Computed values

We ran PBEsol on Zr2TiN3 [P-3m1] and found that its volume is 11.0 Å³ per atom.

We ran LDA on Ga5B2N7 [R3m] and found that its calculated band gap is 2.50 eV.

When Sr2HfZrO6 [Pmna] is calculated with PBE, the lattice parameter a is 5.844 Å, the b lattice parameter is 8.206 Å, the unit cell dimension c is 5.850 Å, the theoretical density is 6.404 g/cm^3 and the average nearest-neighbor distance is 2.180 Å.

When Li2TaNbSe6 [R3] is calculated with PBEsol0, the calculated lowest direct bandgap is 1.445 eV.

We ran revPBE on Li2O [Pn-3m] and found that its volume is 12.7 Å³ per atom. As measured, Li2O (Fm-3m) has a volume of 8.22 Å³/atom (diffraction).

We ran HSE06 on CdI2-type HfSe2 and found that its calculated lowest direct bandgap is 2.188 eV. Experiment gives it a smallest direct gap of 2.02 eV (1T, reflectivity).

When B2 RbCl (ε_[110] = +1.2%, uniaxial) is calculated with SevenNet-l3i5 (machine-learned potential) (remark: without LO-TO splitting), the highest-frequency Γ mode without LO–TO splitting is 91 1/cm. In experiments on RbCl (Fm-3m), the highest zone-centre phonon is 118 cm⁻¹ (film, far-infrared transmission).

We ran PW91 on Cd2ZnS2Se [Imm2] and found that its calculated lowest direct bandgap is 1.120 eV.

When TiMoC2 [P4/mmm] is calculated with PBEsol, the DOS near E_F (about ±0.2 eV) is 0.402 states/eV per atom and the avg. Fermi velocity v_F is 6.368 10⁵ m/s.

We ran r2SCAN on Ti3Hf2C2N3 [Imm2] and found that its volume is 10.7 Å³ per atom.

We ran CHGNet 0.3.0 (machine-learned potential) on K2CoPdF6 [P4/mmm] (remark: without LO-TO splitting) and found that its highest-frequency Γ mode without LO–TO splitting is 414 1/cm.

We ran PBEsol on TiVSi2 [Immm] (ε_[001] = +3%, uniaxial) and found that its longest Ti–X distance (X = first-shell neighbor) is 2.816 Å and its average Poisson strain is -1.354 %.

We ran PBEsol on rhodochrosite (MnCO3) and found that its volume is 10.0 Å³ per atom. Experimentally, it has a volume of 10.32 Å³/atom (diffraction).

We ran PET-MAD-S 1.6 (machine-learned potential) on Sn3Mo3C4Ge2 [P3m1] (remark: doubtful: it includes the strain energy of another functional's geometry) and found that its formation energy from the elements is 0.59 eV per atom.

We ran LDA (VWN) on PtAu2 [I4/mmm] and found that its DOS near E_F (about ±0.2 eV) is 0.459 states/eV per atom and its avg. Fermi velocity v_F is 7.568 10⁵ m/s.

When IrPtGe2 [Pmn2_1] (P = 3 GPa) is calculated with LDA, the DOS near E_F (about ±0.2 eV) is 0.152 states/eV per atom.